DFT results

HISS gives orthorhombic Fe4Bi2O9 (Pbam) (remark: not the ground state) a computed widest gap near the Fermi level of 3.836 eV, a computed gap between filled and empty levels of 3.836 eV and a largest spin moment on one atom of 4.241 μB. In the lab, it shows a band gap of 2.1 eV (approximate value) and an ordered moment of 3.73 μB (single crystal, for Fe, 15 K, single-crystal neutron diffraction). HSEsol gives KThCuS3 (Cmcm) a computed widest gap near the Fermi level of 2.885 eV and a computed gap between filled and empty levels of 2.885 eV. As measured, KThCuS3 (Cmcm) has a band gap of 2.95 eV (optical measurement). HISS gives niobium substituting for silicon (Nb_Si) in sinoite (Si2N2O) (1 of 16 replaced) (remark: doubtful) a computed widest gap near the Fermi level of 3.021 eV. GW (G₀W₀@HSE06) predicts that tin substituting for germanium (Sn_Ge) in lithium niobate-type ZnGeO3 (1 of 8 replaced) has a computed widest gap near the Fermi level of 4.326 eV and a computed gap between filled and empty levels of 4.326 eV. evGW0@r2SCAN gives calcium substituting for magnesium (Ca_Mg) in tetragonal MgNaSb (P4/nmm) (1 of 16 replaced) a computed widest gap near the Fermi level of 1.780 eV and a computed gap between filled and empty levels of 1.780 eV. DFT-HSE06 gives cubic Zn3BeS4 (P-43m) a computed widest gap near the Fermi level of 4.021 eV and a computed gap between filled and empty levels of 4.021 eV. optB86b-vdW gives Ba2MgP2 (Cmc21) a computed widest gap near the Fermi level of 0.960 eV and a computed gap between filled and empty levels of 0.960 eV. optB88-vdW gives neutral silver on the lanthanum site (Ag_La) (site 2 of 2) in tetragonal AgLa5S8 (I-4) (calculated in a cell of 28 atoms) a computed widest gap near the Fermi level of 1.240 eV and a computed gap between filled and empty levels of 0.112 eV. DFT-r2SCAN predicts that sulfur substituting for fluorine (S_F) in PbFCl-type BaFI (1 of 8 replaced) has a computed widest gap near the Fermi level of 3.243 eV and a computed gap between filled and empty levels of 0.283 eV. r2SCAN+D3(BJ)-ATM gives a neutral cadmium-site vacancy (V_Cd) (site 1 of 4) in monoclinic ZnCd2SSe2 (Pm) (calculated in a cell of 48 atoms) (remark: doubtful: the moment doesn't fit the electron count, so bands are partly filled on this k-mesh) a computed widest gap near the Fermi level of 1.187 eV and a computed gap between filled and empty levels of 0.000 eV. DFT-HSE06 predicts that monoclinic Hg3Cd3MgTe7 (Cm) has a computed widest gap near the Fermi level of 0.843 eV and a computed gap between filled and empty levels of 0.843 eV. DFT-HSE06 predicts that a neutral In interstitial in InAl5As5Sb (Cm) (36-atom cell) has a computed widest gap near the Fermi level of 1.202 eV and a computed gap between filled and empty levels of 0.000 eV.